We ran PBE on WGe₂SiO₈ in Immm, #71 (+1.2% biaxial strain in the (001) plane) and found that its lattice constant a is 6.039 Å, its unit cell dimension b is 6.353 Å, its c lattice constant is 6.343 Å, its calculated density is 6.622 g/cm³, its mean nearest-neighbour (NN) spacing is 1.885 Å and its smallest first-neighbour distance of oxygen is 1.822 Å.
We ran PBEsol on AgAlO₂ in Pna2₁, #33 (-1.2% biaxial strain in the (010) plane) and found that its lattice constant a is 5.287 Å, its unit cell dimension b is 6.989 Å, its c lattice constant is 5.382 Å, its calculated density is 5.574 g/cm³, its mean nearest-neighbour (NN) spacing is 1.896 Å and its smallest first-neighbour distance of silver is 2.298 Å. In the lab, AgAlO2 (Pna21) shows a = 5.431, b = 6.98, c = 5.375 Å (diffraction, on the paper's own axes).
When TiNbN₂ in C2/m, #12 (-3% biaxial strain in the (001) plane) is calculated with PBEsol, the lattice constant a is 12.84 Å, the unit cell dimension b is 2.933 Å, the c lattice constant is 6.230 Å, the calculated density is 7.318 g/cm³, the mean nearest-neighbour (NN) spacing is 2.076 Å and the smallest first-neighbour distance of titanium is 2.038 Å.
We ran rev-vdW-DF2 on GeSi₃C₆ in R3m, #160 and found that its lattice constant a is 2.816 Å, its c lattice constant is 44.41 Å, its calculated density is 3.740 g/cm³ and its mean nearest-neighbour (NN) spacing is 1.744 Å.
We ran PBE+D3(BJ) on Hf3TiTe8 in P2/m (-0.75% biaxial strain in the (001) plane) and found that its lattice constant a is 6.610 Å, its unit cell dimension b is 3.807 Å, its c lattice constant is 13.00 Å, its calculated density is 8.145 g/cm³, its mean nearest-neighbour (NN) spacing is 2.823 Å and its smallest first-neighbour distance of titanium is 2.776 Å.
When SnHgS₂ in P6̄m2, #187 is calculated with rev-vdW-DF2, the lattice constant a is 4.134 Å, the c lattice constant is 16.43 Å, the calculated density is 5.234 g/cm³ and the mean nearest-neighbour (NN) spacing is 2.573 Å.
When TiMo₂NiSi₄ in Pm, #6 is calculated with PBE, the lattice constant a is 4.769 Å, the unit cell dimension b is 4.316 Å, the c lattice constant is 5.428 Å, the calculated density is 6.178 g/cm³, the mean nearest-neighbour (NN) spacing is 2.428 Å and the angle β between the conventional lattice vectors a and c is 98.80 degrees.
We ran PBE on CuPt-ordered InGaSb₂ and found that its lattice constant a is 4.539 Å, its c lattice constant is 22.29 Å, its calculated density is 5.361 g/cm³ and its mean nearest-neighbour (NN) spacing is 2.737 Å.
We ran PBE on Ta₂NbSi₆ in C222, #21 and found that its lattice constant a is 4.807 Å, its unit cell dimension b is 8.330 Å, its c lattice constant is 6.599 Å, its calculated density is 7.834 g/cm³, its mean nearest-neighbour (NN) spacing is 2.583 Å and its smallest first-neighbour distance of niobium is 2.614 Å.
We ran PBE on wurtzite CdTe in P6₃mc, #186 (+1% biaxial strain in the (0001) plane) and found that its lattice constant a is 4.722 Å, its c lattice constant is 7.611 Å, its calculated density is 5.423 g/cm³, its mean nearest-neighbour (NN) spacing is 2.875 Å, its smallest first-neighbour distance of cadmium is 2.875 Å and its maximum first-shell bond length around cadmium is 2.881 Å. Measurements on unstrained CdTe (P63mc) find a = 4.57, c = 7.47 Å. Measurements on unstrained CdTe (wurtzite, P63mc) find a density of 5.9 g/cm³ (300 K).
We ran PBEsol on wurtzite ZnSe and found that its lattice constant a is 3.980 Å, its c lattice constant is 6.540 Å, its calculated density is 5.345 g/cm³, its mean nearest-neighbour (NN) spacing is 2.441 Å, its smallest first-neighbour distance of zinc is 2.441 Å and its maximum first-shell bond length around zinc is 2.446 Å. As measured, it has a = 4.01, c = 6.54 Å (wurtzite) and a density of 5.266 g/cm³ (wurtzite).
We ran PBEsol on SnSi6C3 in Cm (at 6 GPa) and found that its lattice constant a is 12.49 Å, its unit cell dimension b is 2.809 Å, its c lattice constant is 8.942 Å, its calculated density is 4.096 g/cm³, its mean nearest-neighbour (NN) spacing is 1.907 Å and its smallest first-neighbour distance of carbon is 1.636 Å.
When SiO2 in Pna21 (+3.6% uniaxial strain along [010]) is calculated with PBEsol, the lattice constant a is 5.122 Å, the c lattice constant is 5.067 Å, the calculated density is 2.100 g/cm³, the mean nearest-neighbour (NN) spacing is 1.619 Å, the smallest first-neighbour distance of oxygen is 1.619 Å and the maximum first-shell bond length around oxygen is 1.620 Å. In experiments on unstrained SiO2 (amorphous, quartz glass), the density is 2210 kg/m³ (293 K).
When NbW₂MoS₅Te₃ in Pm, #6 (-3% biaxial strain in the (001) plane) is calculated with r²SCAN+D3(BJ), the lattice constant a is 5.589 Å, the unit cell dimension b is 3.179 Å, the c lattice constant is 13.55 Å, the calculated density is 7.584 g/cm³, the mean nearest-neighbour (NN) spacing is 2.484 Å and the smallest first-neighbour distance of niobium is 2.398 Å.
We ran PBE on Li₂Co₃B₂ in Pbam, #55 and found that its lattice constant a is 5.503 Å, its unit cell dimension b is 8.779 Å and its c lattice constant is 2.637 Å.
When AlB3N4 in C2/m is calculated with rev-vdW-DF2, the lattice constant a is 13.58 Å, the unit cell dimension b is 2.622 Å, the c lattice constant is 9.389 Å, the calculated density is 2.385 g/cm³, the mean nearest-neighbour (NN) spacing is 1.485 Å and the angle β between the conventional lattice vectors a and c is 106.0 degrees.